Simulation summary

[HSE12] LuTi2Ir2 (I4/mmm): density of states within about 0.2 eV of the Fermi energy = 0.653 states/eV per atom
[DFT-r2SCAN] ZrS (P4/nmm), +1.5% biaxial strain in the (110) plane: mean atomic volume = 18.5 Å³ per atom [lab value: unstrained ZrS (P4/nmm): volume 19.88 Å³/atom (diffraction)]
[DFT-PBEsol] BiS2 (C2/m), external pressure of 2 GPa: m_e* = 0.31 m_0
[SevenNet-l3i5 (machine-learned potential)] Cs2LiAlH6 (Fm-3m) (remark: without LO-TO splitting): highest-frequency Γ mode without LO–TO splitting = 1300 cm⁻¹